{"formula": "PbBi", "sg": "C2/m", "xc": "TPSS", "density of states within about 0.2 eV of the Fermi energy [states/eV per atom]": 0.542}
{"formula": "K₂TaBiO₆", "sg": "P4/mmm", "xc": "GGA-PBE", "remark": "doubtful", "density of states within about 0.2 eV of the Fermi energy [states/eV per atom]": 0.207}
{"formula": "NaCoO₂", "sg": "Pmmn", "xc": "GGA-PBEsol", "density of states within about 0.2 eV of the Fermi energy [states/eV per atom]": 0.770, "near-E_F spin polarization [%]": -68.67}
{"formula": "TiMoCN", "sg": "P3m1", "case": "-0.5% uniaxial deformation along [0001]", "xc": "SCAN", "density of states within about 0.2 eV of the Fermi energy [states/eV per atom]": 0.857, "mean Fermi speed [10⁵ m/s]": 2.698}
{"formula": "In2AlBi3", "sg": "P3m1", "xc": "GGA-PBEsol", "remark": "doubtful", "density of states within about 0.2 eV of the Fermi energy [states/eV per atom]": 0.063}
{"formula": "K", "sg": "Fm3̄m", "xc": "GGA-PBE", "density of states within about 0.2 eV of the Fermi energy [states/eV per atom]": 0.768, "mean Fermi speed [10⁵ m/s]": 8.092, "structural energy difference ΔE relative to the bcc phase [meV atom⁻¹]": 0.70}
{"formula": "TmAg2In", "sg": "Fm-3m", "xc": "GGA-PBEsol", "density of states within about 0.2 eV of the Fermi energy [states/eV per atom]": 2.565, "mean Fermi speed [10⁵ m/s]": 1.333, "near-E_F spin polarization [%]": -82.23, "maximum local spin moment [Bohr magnetons]": 1.358}
{"formula": "PbZn₂N₂", "sg": "P2/m", "xc": "GGA-PBEsol", "density of states within about 0.2 eV of the Fermi energy [states/eV per atom]": 0.228}
{"formula": "Li₂LaIn", "sg": "Fm3̄m", "xc": "SCAN", "density of states within about 0.2 eV of the Fermi energy [states/eV per atom]": 0.248, "mean Fermi speed [10⁵ m/s]": 4.114}
{"formula": "BaTi₂HfO₆", "sg": "R32", "xc": "vdW-DF-cx", "density of states within about 0.2 eV of the Fermi energy [states/eV per atom]": 0.377, "near-E_F spin polarization [%]": 53.34, "maximum local spin moment [Bohr magnetons]": 0.696}
{"formula": "LuBr₂", "sg": "Fm3̄m", "xc": "GGA-PBE", "density of states within about 0.2 eV of the Fermi energy [states/eV per atom]": 0.864, "mean Fermi speed [10⁵ m/s]": 3.708}
{"formula": "gray antimony (Sb)", "case": "+0.75% uniaxial deformation along [0001]", "xc": "GGA-PBEsol", "remark": "doubtful: the k-mesh, or the interpolation on it, may be too coarse", "density of states within about 0.2 eV of the Fermi energy [states/eV per atom]": 0.092}
{"formula": "Ta2W3N5", "sg": "Cm", "case": "+3% biaxial strain in the (010) plane, other dimensions held", "xc": "r²SCAN", "density of states within about 0.2 eV of the Fermi energy [states/eV per atom]": 0.456, "strain energy per atom [meV atom⁻¹]": 50.98, "average in-plane stress (tensile positive) [GPa]": 24.40}
{"formula": "Sn3PbSi", "sg": "R3m", "xc": "LAK", "density of states within about 0.2 eV of the Fermi energy [states/eV per atom]": 0.116}
{"formula": "TiN", "sg": "Fm-3m", "case": "on the lattice of HfN", "measured": "unstrained TiN (cubic, Fm-3m): shear modulus = 192 GPa, Young's modulus = 370 GPa", "xc": "optB88-vdW", "density of states within about 0.2 eV of the Fermi energy [states/eV per atom]": 0.571, "mean Fermi speed [10⁵ m/s]": 5.509, "G_Hill [GPa]": 103.2, "VRH-averaged elastic modulus E [GPa]": 238.3, "stiffness matrix element C11 [GPa]": 207.7, "stiffness matrix element C12 [GPa]": 68.72}
{"formula": "HfSnSe₄", "sg": "P4̄m2", "xc": "rSCAN", "density of states within about 0.2 eV of the Fermi energy [states/eV per atom]": 0.151}
{"formula": "SnPt₂Te₆", "sg": "P3̄m1", "case": "-2.4% uniaxial deformation along [0001]", "xc": "DFT-LDA", "density of states within about 0.2 eV of the Fermi energy [states/eV per atom]": 0.447}
{"formula": "CoNiSi₂", "sg": "P2₁", "case": "-1% uniaxial deformation along [001]", "xc": "GGA-PBE", "density of states within about 0.2 eV of the Fermi energy [states/eV per atom]": 0.419, "strain energy per atom [meV atom⁻¹]": 0.783, "uniaxial stress (+ tensile, − compressive) [GPa]": -2.159}
{"formula": "YFe2Si2", "sg": "I4/mmm", "case": "+2% biaxial strain in the (001) plane, other dimensions held", "xc": "PW91", "density of states within about 0.2 eV of the Fermi energy [states/eV per atom]": 0.847}
{"formula": "CaRu₂ZrO₆", "sg": "R32", "case": "under 5 GPa pressure", "xc": "GGA-PBEsol", "density of states within about 0.2 eV of the Fermi energy [states/eV per atom]": 0.560, "near-E_F spin polarization [%]": -37.21, "maximum local spin moment [Bohr magnetons]": 0.507}
{"formula": "Ba₂MnFeO₆", "sg": "P4/mmm", "case": "under biaxial strain of +3% in the (001) plane, other dimensions fixed", "xc": "GGA-PBEsol", "density of states within about 0.2 eV of the Fermi energy [states/eV per atom]": 0.298, "near-E_F spin polarization [%]": 66.90, "maximum local spin moment [Bohr magnetons]": 2.764, "average in-plane stress (tensile positive) [GPa]": 9.399}
{"formula": "Hf₂N", "sg": "P4₂/mnm", "case": "ε_biax = +2.25% in the (001) plane", "xc": "GGA-PBE", "density of states within about 0.2 eV of the Fermi energy [states/eV per atom]": 0.412}
{"formula": "ZrMoSe₄", "sg": "P6̄m2", "case": "same cell size and shape as ZrMoS₄", "xc": "DFT-LDA", "density of states within about 0.2 eV of the Fermi energy [states/eV per atom]": 0.295}
{"formula": "Mn3Sn", "sg": "P63/mmc", "xc": "GGA-PBE", "remark": "doubtful", "density of states within about 0.2 eV of the Fermi energy [states/eV per atom]": 0.865, "near-E_F spin polarization [%]": 8.49}
{"formula": "VS₂", "case": "2D form", "xc": "DFT-LDA", "density of states within about 0.2 eV of the Fermi energy [states/eV per atom]": 0.764}
{"formula": "AuAg", "sg": "R3̄m", "xc": "WC", "density of states within about 0.2 eV of the Fermi energy [states/eV per atom]": 0.293, "mean Fermi speed [10⁵ m/s]": 13.04}
{"formula": "L12 ScIr₃", "xc": "GGA-PBE", "density of states within about 0.2 eV of the Fermi energy [states/eV per atom]": 1.050, "G_Hill [GPa]": 118.3, "VRH-averaged elastic modulus E [GPa]": 305.7, "stiffness matrix element C11 [GPa]": 335.9, "stiffness matrix element C12 [GPa]": 199.6, "stiffness matrix element C44 [GPa]": 171.1}
{"formula": "NbTi₂S₆", "sg": "P3̄m1", "case": "under 3 GPa pressure", "xc": "LDA+SOC", "density of states within about 0.2 eV of the Fermi energy [states/eV per atom]": 0.379}
{"formula": "cubic SrRuO3", "sg": "Pm-3m", "measured": "SrRuO3 (Pnma): ordered moment = 1.4 μB (for Ru, at a low temperature, by neutron diffraction, on a powder)", "xc": "r²SCAN", "density of states within about 0.2 eV of the Fermi energy [states/eV per atom]": 0.226, "near-E_F spin polarization [%]": -66.77, "maximum local spin moment [Bohr magnetons]": 1.141}
{"formula": "Mn₂Co₃Au₃", "sg": "P4̄m2", "xc": "PW91", "density of states within about 0.2 eV of the Fermi energy [states/eV per atom]": 0.769, "near-E_F spin polarization [%]": -44.04, "maximum local spin moment [Bohr magnetons]": 3.596}
{"formula": "Ag₂Cu₃NiSn₂", "sg": "Pm", "case": "ε_biax = -1.2% in the (001) plane", "xc": "AM05", "density of states within about 0.2 eV of the Fermi energy [states/eV per atom]": 0.336}
{"formula": "PbCdSe₂", "sg": "P6̄m2", "xc": "rev-vdW-DF2", "density of states within about 0.2 eV of the Fermi energy [states/eV per atom]": 0.357}